Formula & Space group & Theory & Bulk modulus K [GPa] & experiment \\
\hline
MgMo$_{3}$S$_{4}$ & P$\bar{1}$ & r²SCAN+rVV10 & 98 & - \\
6H-SrIrO$_{3}$ & C2/c & PBEsol & 160 & SrIrO3 (Pnma): bulk modulus = 187.1 GPa \\
ZrSnTe & P4/nmm & r2SCAN & 88 & - \\
Sc$_{16}$Cu$_{32}$Ga$_{15}$P & Im$\bar{3}$m & r2SCAN & 119 & - \\
Y$_{4}$RhGa$_{3}$ & Pmm2 & r2SCAN & 75 & - \\
K$_{3}$BiAs$_{6}$Se$_{12}$ & P$\bar{3}$ & r2SCAN & 14 & - \\
hexagonal diplatinum silicide & - & r2SCAN & 218 & - \\
antiperovskite Ca$_{3}$SnO & - & r²SCAN+rVV10 & 62 & - \\
UAl$_{2}$Ge & P4/mmm & r2SCAN & 91 & - \\
K$_{2}$Ca$_{2}$Si$_{2}$O$_{7}$ & P$\bar{3}$1m & r2SCAN & 102 & - \\
CaBi$_{4}$O$_{9}$ & Cmc2$_{1}$ & r2SCAN & 68 & - \\
LaBi3Te6 & R3m & r²SCAN+rVV10 & 29 & - \\